First-principles data

* ZrTe (space group P-6m2): SevenNet-l3i5 (machine-learned potential) volume 24.4 Å³/atom [lab value: volume = 23.68 Å³/atom (diffraction)]
* orthorhombic ordered Si0.5Ge0.5 (space group Pmma): DFT (PBEsol) volume 21.4 Å³/atom
* alpha-quartz silica (space group P3_221): non-SCC DFTB (tight binding) volume 12.3 Å³/atom [lab value: volume = 12.55 Å³/atom (diffraction)]
* tetragonal Pb4FeRuTa2O12 (space group I4/mmm): MACE-MPA-0 (machine-learned potential) volume 13.3 Å³/atom
* orthorhombic Sc2YGaAs4 (space group Pmmm), at 5 GPa: r2SCAN meta-GGA volume 20.3 Å³/atom
* ZrP2 (space group Pnma), -1.5% uniaxial strain along [010]: MACE-MPA-0 (machine-learned potential) volume 16.1 Å³/atom [lab value: unstrained ZrP2 (Pnma): volume = 16.69 Å³/atom (diffraction)]
* TaVMoSi6 (space group P2), at 1.5 GPa: CHGNet 0.3.0 (machine-learned potential) volume 13.6 Å³/atom
* tetragonal hafnium oxide: DFT (PBEsol) volume 10.8 Å³/atom [lab value: HfO2 (P21/c): volume = 11.53 Å³/atom (diffraction)]